Task: estimate the HSEsol result for MgCd3SeTe3 [P3m1] (-1.2% biaxial strain in the (0001) plane).
Answer: calculated Eg^dir 1.267 eV and median energy of optical excitations 5.292 eV

Q: What does DFT (LDA) give for ZrIrAs [P4/nmm] (remark: doubtful: it includes the strain energy of another functional's geometry)?
A: The E_f is -0.4 eV/atom.

Q: What does PET-OMat-S (machine-learned potential) give for Mn₃Ru₄Zn [R-3m]?
A: The Voigt–Reuss–Hill shear modulus is 87.98 GPa, the E_VRH is 229.1 GPa, the elastic tensor component C11 is 341.1 GPa, the elastic tensor component C12 is 130.3 GPa, the elastic tensor component C13 is 106.8 GPa and the elastic tensor component C33 is 366.0 GPa.

Task: estimate the MS1 result for KAg3CdC6N6 [P312] (+1.5% biaxial strain in the (0001) plane, other dimensions held).
Answer: electron effective mass 0.64 m_0

Task: estimate the DFT-r2SCAN result for TaTi₂O₆ [P-31c].
Answer: density of states within about 0.4 eV of the Fermi energy 0.433 states/eV per atom, spin polarization near the Fermi level 69.12 %, maximum local spin moment 0.511 μB and energy measured from that of the P-31m ordering with an unlike-pair fraction of 67% 52.59 meV/atom

Task: estimate the DFT-r2SCAN result for Ti2Ag2ZnF14 [C2/m] (remark: doubtful: the gap is so narrow that the bands may be inverted).
Answer: hole effective mass mh* harmonically averaged over directions 1.801 m_0

Task: estimate the HSE03 result for AgInOS [P2₁/c] (on the lattice of AgGaOS).
Answer: calculated Eg^dir 1.137 eV and median energy of optical excitations 5.414 eV

Q: What does DFT-r2SCAN give for SrPb₂SnTe₃S [Pm]?
A: The hole effective mass mh* harmonically averaged over directions is 0.152 m_0.

Task: estimate the DFT-r2SCAN result for La3Pt2O7 [I4/mmm] (on the lattice of La3Ni2O7).
Answer: average nearest-neighbor distance ⟨dNN⟩ 2.081 Å and mean distance between the platinum site and the 6 closest atoms 2.020 Å

Q: What does DFT-PBEsol give for Ru₂PO₅ [I4₁/amd] (on the lattice of Fe2PO5) (remark: doubtful)?
A: The R at 589 nm is 35.87 % and the refractive index at 589 nm is 2.790.

Q: What does DFT-HSE06 give for Sr₄PBiS [I4mm]?
A: The calculated Eg^dir is 1.052 eV and the hole effective mass mh* harmonically averaged over directions is 0.469 m_0.

Task: estimate the rev-vdW-DF2 result for Ga7AlTeSe7 [P3m1] (+0.5% uniaxial strain along [1-100]).
Answer: energy difference ΔE with respect to the unstrained lattice 0.132 meV/atom and applied uniaxial stress (σ > 0 for tension) 0.391 GPa

In experiments on FeAl (Pm-3m), the volume is 12.32 Å³/atom (diffraction).
Q: What does DFT-r2SCAN give for B2 FeAl?
A: The mean atomic volume is 12 Å3/atom.

Task: estimate the DFT-PBEsol result for YPd₂Tl₃ [P6/mmm] (remark: without LO-TO splitting).
Answer: highest Γ-point phonon frequency 190 cm⁻¹

Task: estimate the vdW-DF2 result for CuNi₂IO₆ [R3].
Answer: density of states within about 0.2 eV of the Fermi energy 0.508 states/eV per atom and spin polarization near the Fermi level -66.06 %

Task: estimate the DFT (LDA) result for HgSbAs [P3m1].
Answer: elastic tensor component C13 67.72 GPa, elastic tensor component C33 101.9 GPa, elastic tensor component C44 36.59 GPa, Poisson's ratio (Voigt–Reuss–Hill average) 0.344, polycrystalline longitudinal elastic wave velocity vl 3.448 km/s and S-wave velocity of the polycrystalline material 1.679 km/s